DFT results

Li2MgSn in P63/mmc
functional: DFT-PBE
formation energy: -0.32 eV/atom

UB2O6 (uranyl metaborate) in C2/c
functional: r²SCAN+U
formation energy: -2.90 eV/atom
lab value: formation enthalpy = -2543 kJ/mol (298.15 K, reaction calorimetry)

ZnIn2Se4 in I-4
functional: r²SCANh
formation energy: -0.80 eV/atom

SiI2ClF5 in P1
functional: r²SCAN+D4
formation energy: -2.06 eV/atom

SrBiO2Cl in I41/amd
functional: r²SCAN+rVV10
formation energy: -2.30 eV/atom

Ag4BaS3 in P4/mmm
functional: r²SCAN+rVV10
formation energy: -0.67 eV/atom

6R-TaS2 in R3m
functional: r²SCAN+rVV10
formation energy: -1.20 eV/atom
lab value: TaS2 (phase not stated): formation enthalpy = -354 kJ/mol, or -1.223 eV/atom (298.15 K)

Co3Ge in P63/mmc
functional: DFT-r2SCAN
formation energy: 0.07 eV/atom

Ti5VGa2 in Fmmm
functional: DFT-PBEsol
formation energy: -0.31 eV/atom

C5H2N3Cl in P1
functional: r²SCAN+D4
formation energy: 0.15 eV/atom

Fe3Pt in Pm-3n
functional: DFT-r2SCAN
formation energy: -0.21 eV/atom

Li3Ca2Cu2As3 in P63/mmc
functional: r²SCAN+rVV10
formation energy: -0.87 eV/atom

Ce3NpO8 in R-3m
functional: DFT-r2SCAN
formation energy: -3.71 eV/atom

half-Heusler HfRhBi
functional: r²SCAN+rVV10
formation energy: -0.74 eV/atom

HfFe6Be6 in C2/m
functional: DFT-r2SCAN
formation energy: -0.11 eV/atom

CsCuCrF6 in Imma
functional: r²SCAN+rVV10
formation energy: -2.77 eV/atom